1. Ti2Ga in No. 194, +2% uniaxial strain along [11-20], other dimensions held: PW91 density of states within about 0.2 eV of the Fermi level 1.243 states/eV per atom
2. Ru: PBEsol density of states within about 0.2 eV of the Fermi level 0.791 states/eV per atom, mean Fermi velocity 6.590 10⁵ m/s
3. PbCdSe2 in No. 187, on the lattice of PbZnSe2: LDA density of states within about 0.2 eV of the Fermi level 0.325 states/eV per atom
4. NbWS2Se2 in P3m1, -0.8% biaxial strain in the (0001) plane: PBE+D3(BJ) density of states within about 0.2 eV of the Fermi level 0.457 states/eV per atom, energy relative to the unstrained cell 2.019 meV/atom, mean in-plane stress, positive in tension -1.960 GPa
5. MnFeSn4 in No. 97: r2SCAN density of states within about 0.2 eV of the Fermi level 0.545 states/eV per atom, spin polarisation near the Fermi level -15.67 %, largest spin moment on one atom 3.380 μB
6. SrCaCu2Sb2 in No. 164, +2% uniaxial strain along [0001], other dimensions held: PBE+D4 (remark: doubtful) density of states within about 0.2 eV of the Fermi level 0.088 states/eV per atom
7. Ni: PBEsol density of states within about 0.2 eV of the Fermi level 1.581 states/eV per atom, mean Fermi velocity 2.976 10⁵ m/s, spin polarisation near the Fermi level -78.54 %, largest spin moment on one atom 0.616 μB; vs experiment: ordered moment 0.62 μB (for Ni, neutron scattering)
8. Ga2AlInAs3Sb in No. 25, -1.5% biaxial strain in the (010) plane: PBEsol density of states within about 0.2 eV of the Fermi level 0.018 states/eV per atom, energy relative to the unstrained cell 4.624 meV/atom, mean in-plane stress, positive in tension -1.916 GPa
9. BaMnPSb in No. 139: TPSS (remark: doubtful) density of states within about 0.2 eV of the Fermi level 0.327 states/eV per atom
10. In2Ga2N3As in No. 156, at 2 GPa: PBE+D3(BJ) (remark: doubtful: the k-mesh, or the interpolation on it, may be too coarse) density of states within about 0.2 eV of the Fermi level 0.217 states/eV per atom
11. NiAl5 in C2/m: PBE density of states within about 0.2 eV of the Fermi level 0.383 states/eV per atom
12. HfTiS2Se2, two-dimensional crystal, +1% biaxial strain in its plane: PBEsol (remark: doubtful) density of states within about 0.2 eV of the Fermi level 0.106 states/eV per atom
13. Ge3C in P2/m, +2.4% biaxial strain in the (001) plane: LDA density of states within about 0.2 eV of the Fermi level 0.151 states/eV per atom
14. Co3Pd4Ni3 in No. 8, -2.4% uniaxial strain along [100]: r2SCAN density of states within about 0.2 eV of the Fermi level 1.018 states/eV per atom, spin polarisation near the Fermi level -72.85 %, largest spin moment on one atom 2.172 μB
15. Ta4VCN4 in No. 8, +3% uniaxial strain along [001], other dimensions held: r2SCAN density of states within about 0.2 eV of the Fermi level 0.387 states/eV per atom, energy relative to the unstrained cell 16.15 meV/atom, uniaxial stress, positive in tension 16.09 GPa
16. TaSnSe4 in No. 164: PBEsol density of states within about 0.2 eV of the Fermi level 0.343 states/eV per atom
17. RuRhCo2 in No. 156, -1.5% biaxial strain in the (0001) plane: PBE density of states within about 0.2 eV of the Fermi level 1.014 states/eV per atom, mean Fermi velocity 3.764 10⁵ m/s, spin polarisation near the Fermi level -10.12 %, largest spin moment on one atom 1.762 μB
18. L12 MnPt3 in Pm-3m: r2SCAN+rVV10 (remark: doubtful) density of states within about 0.2 eV of the Fermi level 0.669 states/eV per atom, mean Fermi velocity 4.748 10⁵ m/s
19. CrTaS4 in P-6m2: PBE density of states within about 0.2 eV of the Fermi level 0.411 states/eV per atom
20. K2AuGaI6 in No. 123: PBE (remark: doubtful) density of states within about 0.2 eV of the Fermi level 0.127 states/eV per atom
21. Ru6CN2 in P312: PBEsol density of states within about 0.2 eV of the Fermi level 0.939 states/eV per atom
22. CaCu5-type YNi5: PBE density of states within about 0.2 eV of the Fermi level 0.993 states/eV per atom, spin polarisation near the Fermi level -33.36 %, largest spin moment on one atom 0.389 μB
23. Mg2AsBr in R-3m, at 10 GPa: PBEsol density of states within about 0.2 eV of the Fermi level 0.249 states/eV per atom, mean Fermi velocity 4.234 10⁵ m/s
24. Li3Cd in No. 225, on the lattice of Li3Au: PBE+D4 density of states within about 0.2 eV of the Fermi level 0.389 states/eV per atom, mean Fermi velocity 8.619 10⁵ m/s, shear modulus (Hill average) 13.62 GPa, Young's modulus (Hill average) 37.14 GPa, elastic constant C11 50.80 GPa, elastic constant C12 42.60 GPa